Calculated properties

* SnSi₃C₄ (11-20) surface (R3m), 8.1 Å thick: PET-OMAD-S (machine-learned potential) surface formation energy 2.20 J m⁻²
* alpha-GeSe (Pnma), sheet, 3 layers: HSE06@PBE computed Eg^dir 1.559 eV [lab value: GeSe (Pnma): smallest direct gap = 1.52 eV (nanostructure, 4 layers, diffuse reflectance)]
* ZrMoN₂ (P3m1), Zr-site Pb, 1 of 9 replaced: PBEsol unit cell dimension a 2.967 Å, cell length c 5.725 Å, mean distance between the dopant and its 6 nearest neighbours 2.497 Å, change in cell volume per atom 1.868 %
* SnZnSSe (R3m), two-dimensional (2D) nanosheet, 3-layer slab: MS2 (remark: doubtful) E_vac − E_CBM 4.00 eV
* ScInGaN₃ (P3m1): PET-OMat-S (machine-learned potential) (remark: without LO-TO splitting) maximum zone-center phonon frequency (no LO-TO splitting) 597 cm⁻¹
* MgZn₃Cl₈ (P1): r²SCAN unit cell dimension a 6.158 Å, b-axis lattice constant 6.478 Å, cell length c 7.829 Å
* ScSbSeTe₂, two-dimensional (2D) nanosheet: optB88-vdW (remark: doubtful) E_vac − E_CBM 4.85 eV
* LiGe₂N₃ (Cmc2₁), neutral N monovacancy (3-fold site), 36-atom supercell, elemental reference states: PBEsol formation energy 3.10 eV
* TiNbO₄ (Cmmm): LDA (remark: doubtful) electronic DOS in a window of about ±0.4 eV centered on the Fermi energy 0.471 states/eV per atom
* γ-FeSi₂ (1 1 1) surface, 12.4 Å thick: MACE-MPA-0 (machine-learned potential) surface formation energy 1.17 J m⁻²
* rock-salt NaCl (Fm-3m), (110) surface, 21.8 Å film: PBEsol surface formation energy 0.35 J m⁻² [lab value: NaCl (Fm-3m): surface energy = 0.3 J/m² (in air, splitting)]
* NiZrF₆ (Fm-3m): r²SCAN+rVV10 maximum site-projected spin moment 1.755 μ_B
* CdZn₃O₄ (P3m1): PET-OMAD-S (machine-learned potential) V/N 12.8 Å3/atom
* Ni (Fm-3m), (001) surface, 5.2 Å film: MACE-MPA-0 (machine-learned potential) surface formation energy 2.64 J m⁻² [lab value: Ni (Fm-3m): mean surface energy = 1.81 J/m² (at the melting point)]
* PtSeTe (P3m1), neutral Se antisite on the Te site, 27-atom supercell, elemental reference states: PBE (remark: doubtful: it includes the strain energy of another functional's geometry) formation energy -0.19 eV
* BaZnAsF (P4/nmm): PBEsol unit cell dimension a 4.196 Å, cell length c 9.399 Å, calculated density 5.953 g/cc, average nearest-neighbor distance ⟨dNN⟩ 2.589 Å, smallest interatomic separation 2.572 Å [lab value: a = 4.235, c = 9.543 Å (powder XRD)]